Computed values

tetragonal Cd5CrNi2O8 (P4/mmm, no. 123) by hybrid DFT (HSE06) => density of states N(E) averaged over approximately EF ± 0.4 eV 0.099 states/eV per atom, spin polarisation of the electronic states near the Fermi level -46.50 %, largest local spin magnetic moment μ_spin 2.646 Bohr magnetons
orthorhombic LaScNb2Si2 (Ima2, no. 46) by DFT-PBEsol (remark: doubtful: it relaxed to a cell whose proportions differ from the given one's by over 8%) => V/N 20.2 A^3/atom
tetragonal CsRbPdH4 (I-4m2, no. 119) by hybrid DFT (HSE06) => calculated smallest direct gap 3.769 eV
trigonal ordered Sn0.375Ge0.25Si0.375 (P3m1, no. 156) by SCAN => density of states N(E) averaged over approximately EF ± 0.2 eV 0.156 states/eV per atom
triclinic MnPd4Au (P-1, no. 2) by DFT (r2SCAN) => magnetic moment per atom 0.00 Bohr magnetons per atom
monoclinic SiO2 (silica) (P21, no. 4), strained +1.5% in shear between [100] and [010] by DFT (LDA) => electron effective mass m* 0.67 m_0; vs experiment: SiO2 (amorphous): electron mass = 0.5 m_e (film, tunnelling effective mass, thermally grown thin oxide, Fowler-Nordheim tunnelling)
rhombohedral Ta5C3P2 (R-3m, no. 166) by DFT-PBEsol => density of states N(E) averaged over approximately EF ± 0.2 eV 0.269 states/eV per atom
Zn3N2 (R-3c) by WC => density of states N(E) averaged over approximately EF ± 0.2 eV 0.052 states/eV per atom
monoclinic C16H28N2O2Hg (C2, no. 5) by RS-DDH (remark: doubtful: the k-mesh, or the interpolation on it, may be too coarse) => calculated band gap 6.36 eV
A15 Nb3Si (Pm-3n, no. 223), biaxial ε∥ = -2.4%, (111) plane by PET-OMat-S (machine-learned potential) => total energy per atom referenced to zero strain 17.53 meV atom⁻¹, average in-plane stress (tensile positive) -7.399 GPa
orthorhombic tantalum(V) nitride, -3% [100] uniaxial strain by DFT (r2SCAN) => a 3.764 Å, lattice parameter b 10.41 Å, cell length c 10.41 Å, calculated density 9.987 g/cm3, mean NN distance 1.986 Å, shortest N nearest-neighbour distance 1.956 Å; vs experiment: Ta3N5 (Cmcm): a = 3.886, b = 10.212, c = 10.262 Å (diffraction, on the paper's own axes); unstrained Ta3N5 (Cmcm): density = 9.85 g/cm³
NiAgAl4 (P3m1) by PET-OMat-S (machine-learned potential) (remark: without LO-TO splitting) => top zone-centre optical mode 340 cm^-1
84R-silicon carbide by hybrid DFT (HSE06) => calculated band gap 2.87 eV; vs experiment: SiC (phase not stated): band gap = 3.26 eV
orthorhombic ordered Hg0.25Mg0.5Zn0.25Te (Pmm2, no. 25) by DFT (LDA) => V/N 31.9 A^3/atom
monoclinic BaMg3Ge8O20 (Pm, no. 6) by rigid-ion Morse (force field) (remark: without LO-TO splitting) => top zone-centre optical mode 939 cm^-1
ZrAlFe3Co (R3m) by DFT (r2SCAN) (remark: not the ground state; doubtful: it includes the strain energy of another functional's geometry) => E_f -0.13 eV atom⁻¹